{"compound": "Ga3Al3As2PSb3", "space_group": "P31m", "system": "(10-10) surface, 12.5 Å film", "method": "PBEsol+D3", "remark": "doubtful: it includes the strain energy of another functional's geometry", "surface energy γ [J m⁻²]": 0.68}
{"compound": "trigonal CO2", "space_group": "P3_221, #154", "system": "(0001)-oriented surface, 4.6 Å film", "method": "PBEsol", "⟨d_NN⟩ [angstrom]": 1.293, "geometric slab thickness excluding atomic radii [angstrom]": 4.591, "minimum distance between any two atoms [angstrom]": 1.189}
{"compound": "ZnTe", "space_group": "F-43m", "system": "Se substituting for Te, 1 in 16", "method": "HSE06@PBE", "calculated largest eigenvalue gap in the neighborhood of the Fermi level [eV]": 2.117, "calculated HOMO-LUMO gap [eV]": 2.117, "experiment": "undoped ZnTe (cubic, F-43m): band gap 2.2 eV (298 K)"}
{"compound": "monoclinic WMoSe4", "space_group": "C2/m, #12", "system": "nanosheet, 2 layers", "method": "LDA", "electron affinity [eV]": 4.16}
{"compound": "orthorhombic NaAlTe2", "space_group": "Amm2, #38", "system": "neutral Al-on-Te antisite (Al_Te) (4-fold site), 36-atom cell, from the pure elements", "method": "PET-OMat-S (machine-learned potential)", "remark": "doubtful: it includes the strain energy of another functional's geometry", "formation energy E_f [eV]": 2.16}
{"compound": "cubic LiH", "space_group": "Fm-3m, #225", "system": "(110)-oriented surface, 5.6 Å film", "method": "PBEsol", "surface energy γ [J m⁻²]": 0.78}
{"compound": "cubic BaF2", "space_group": "Fm-3m, #225", "system": "(111)-oriented surface, 10.8 Å film", "method": "HSE06@PBE", "ionization energy [eV]": 9.00}
{"compound": "orthorhombic YSc6InN8", "space_group": "Cmmm, #65", "system": "neutral Sc vacancy (V_Sc) (site 2 of 2), 32-atom cell, from the pure elements", "method": "PET-OMat-S (machine-learned potential)", "formation energy E_f [eV]": 9.12}
{"compound": "orthorhombic AgBiS", "space_group": "Pnma, #62", "system": "(010)-oriented surface, 8.8 Å film", "method": "PET-MAD-S 1.6 (machine-learned potential)", "surface energy γ [J m⁻²]": 0.38}
{"compound": "Pb2SSe", "space_group": "R-3m", "system": "(11-20) surface, 8.6 Å film", "method": "HSE06@PBE", "calculated band gap [eV]": 1.86, "experiment": "bulk PbS0.5Se0.5 (alloy, Fm-3m): band gap 0.33 eV (300 K)"}
{"compound": "Sb2Se3", "system": "nanosheet", "method": "PBEsol", "ionization energy [eV]": 5.16}
{"compound": "hexagonal HfWN2", "space_group": "P-6, #174", "method": "r²SCAN", "length of lattice vector a [angstrom]": 5.231, "unit-cell parameter c [angstrom]": 5.827, "crystal density [g/cm³]": 14.08, "⟨d_NN⟩ [angstrom]": 2.091, "average distance between Hf and its 3 nearest neighbours [angstrom]": 2.166}